Calculations on a neutral N interstitial in Sc6Ga2O (space group Fm-3m) (36-atom cell) with HSE06 yield a D(E) averaged from about 0.4 eV below to about 0.4 eV above EF of 0.735 states/eV per atom. With HSE06, we obtain for F substituting for O in Zr3NbO (space group R-3m) (1 in 7) a D(E) averaged from about 0.4 eV below to about 0.4 eV above EF of 0.564 states/eV per atom. Calculations on orthorhombic MnFe3PtPd (space group #25) with vdW-DF yield a calculated E_gap of 0.0 eV. Calculations on monoclinic PVS4 (space group #12) with PBEsol+DMFT yield a maximum long-time d-shell magnetic moment in the paramagnetic phase of 1.474 μB and a largest equal-time local magnetic moment of any d shell of 2.193 μB. Calculations on Ca4YIn5 (space group P4/mmm) with PBEsol yield a volume of 27 Å³ per atom. Experimentally, AgInO2 (R-3m) has a volume of 14.63 Å³/atom (diffraction). Calculations on delafossite AgInO2 with GAM yield a volume of 16 Å³ per atom. Calculations on tetragonal SrRu2Ge2 (space group #139) with r2SCAN yield a volume of 19 Å³ per atom. Calculations on a thin film exposing the (100) face of Hf2Te (film thickness ~8 Å) with HSE06 yield a calculated E_gap of 0.0 eV. With BEEF-vdW, we obtain for Sn substituting for Sb in Ni2AuInSb (space group P3m1) (1 in 6) a ΔE_sub of -0.1 eV. With PBEsol+DMFT, we obtain for H_O (1-fold site) in alpha-V2O5 (space group #59) (5% H-doped) a maximum long-time d-shell magnetic moment in the paramagnetic phase of 0.689 μB and a largest equal-time local magnetic moment of any d shell of 1.598 μB. With r2SCAN+D3(BJ), we obtain for Sb_Se (site 2 of 3) in triclinic ordered ReS0.5Se1.5 (space group #2) (1-in-18 replacement) a calculated widest gap in the density of states around EF of 0.624 eV and a calculated HOMO-LUMO energy gap ΔEHL of 0.000 eV. Calculations on orthorhombic LiO2(001) surface (space group #61) (d_slab = 7.4 Å) with PBEsol yield an electron affinity of 4.5 eV. With r2SCAN, we obtain for cubic W6PtAl (space group #200) a heat of formation of -0.1 eV/atom. Calculations on Mg2Au3Ag4 (space group C2/m) with PET-OMat-S (machine-learned potential) yield a heat of formation of -0.3 eV/atom. With r2SCAN+rVV10, we obtain for tetragonal V5CoPt4 (space group #123) a volume of 13 Å³ per atom. With PET-OMat-S+D3(BJ) (machine-learned potential), we obtain for Bi3As5Te6 (space group Pm) an incompressibility of 43 GPa. With HSE06+D3(BJ), we obtain for Ga6Se5S (space group Cm) (remark: doubtful: it includes the strain energy of another functional's geometry) a heat of formation of -0.7 eV/atom. In experiments on Cs2SnBr4I2 (alloy, Fm-3m), the optical gap is 1.63 eV (film, UV-vis-NIR absorption edge). Calculations on tetragonal Cs2SnBr4I2(100) surface (space group #139) (d_slab = 11.9 Å) with GAM yield a calculated direct band gap of 1.246 eV. Calculations on tetragonal Zr4CuAs(101) surface (space group #124) (d_slab = 6.2 Å) with PBEsol yield a surface energy per unit area of 1.8 J m⁻². With HSE06, we obtain for hexagonal CaLaRh4In2(11-20) surface (space group #187) (d_slab = 11.3 Å) a D(E) averaged from about 0.2 eV below to about 0.2 eV above EF of 0.466 states/eV per atom. Calculations on neutral Te_Se in monoclinic Pb7S2Se2Te3 (space group #12) (42-atom cell, μi = μi(pure element)) with LDA (remark: doubtful: it includes the strain energy of another functional's geometry) yield a formation energy E_f of 0.3 eV. Calculations on Te_Se in tetragonal MnFe3Se4 (space group #111) (1-in-16 replacement) with PBEsol yield a ΔE_sub of 0.7 eV. With OFR2, we obtain for a neutral Ta-on-Hf antisite (site 1 of 2) in Hf4TaC5 (space group R-3m) (30-atom cell) a D(E) averaged from about 0.4 eV below to about 0.4 eV above EF of 0.213 states/eV per atom. Calculations on tetragonal Np2Rh2In (space group #127) with PBEsol+SOC yield a D(E) averaged from about 0.2 eV below to about 0.2 eV above EF of 2.225 states/eV per atom, a largest local spin magnetic moment μ_spin of 2.794 μB and a max. abs. orbital moment on a single atom of 2.661 μB. With LDA, we obtain for neutral H_i in monoclinic Ca3Ga5 (space group #11) (32-atom supercell, Ga-rich conditions) (remark: doubtful: it includes the strain energy of another functional's geometry) a formation energy E_f of -0.4 eV. Calculations on orthorhombic BaPb2 (space group #62) with r2SCAN yield a heat of formation of -0.6 eV/atom. With PBEsol, we obtain for the (100) surface of CaPdPtGe2 (space group I-4m2) (6.4 Å film) a WF of 4.0 eV. With r2SCAN, we obtain for wolframite-type FeMoO4(001) surface (space group #13) (d_slab = 7.3 Å) a magnetization M of 0.7 μB per atom. Calculations on Mo_Nb in tetragonal KNaLaNbO5 (space group #129) (1-in-4 replacement) with PBEsol (remark: doubtful: differences from other cells or methods may come from unequal k-meshes, smearings or other settings) yield a largest local spin magnetic moment μ_spin of 0.477 μB. With r2SCAN, we obtain for HfZr2AlC (space group Cmc21) a D(E) averaged from about 0.4 eV below to about 0.4 eV above EF of 0.599 states/eV per atom and a mixing energy relative to Zr3AlC and Hf3AlC in the Cmcm structure of 0.580 meV per atom. Calculations on tetragonal HfFeGe(001) surface (space group #139) (d_slab = 6.6 Å) with BEEF-vdW (remark: doubtful: it includes the strain energy of another functional's geometry) yield a surface energy per unit area of 1.8 J m⁻². With LDA, we obtain for monoclinic NiAl2 (space group #12) a volume of 13 Å³ per atom.